Calculated properties

crystal	space group	functional	V/N [Å^3/atom]	measured
CuO<sub>2</sub>Sc	C2/m	PBEsol	12.6	CuO2Sc (P63/mmc): volume = 12.79 Å³/atom (300 K, diffraction)
Sn2SeS3	P-3m1	r2SCAN+D3(BJ)	23.9	-
CuO<sub>2</sub>Sn	P4mm	PBE+D3(BJ)	15.2	-
SnGeTe2	P4/mmm	r2SCAN	29.6	-
As<sub>8</sub>NbTaW<sub>2</sub>	Cm	LDA	17.1	-
C<sub>4</sub>NbTaTi<sub>2</sub>	Cm	PBEsol	10.5	-
WMoS2Se2	P-6m2	rev-vdW-DF2	19.2	-
alpha-H<sub>2</sub>NNa	Fddd	PBEsol	11.3	volume = 11.79 Å³/atom (diffraction)
RhSi<sub>3</sub>Th	I4mm	PBEsol	17.2	-
BeCd<sub>2</sub>Mg<sub>2</sub>Te<sub>5</sub>	R3m	PBE	32.8	-
Li4SeSO8	P-1	PBEsol	12.4	-
BiFS<sub>2</sub>Sr	P4/nmm	SevenNet-l3i5+D3(BJ) (machine-learned potential)	22.5	volume = 22.98 Å³/atom (300 K, diffraction)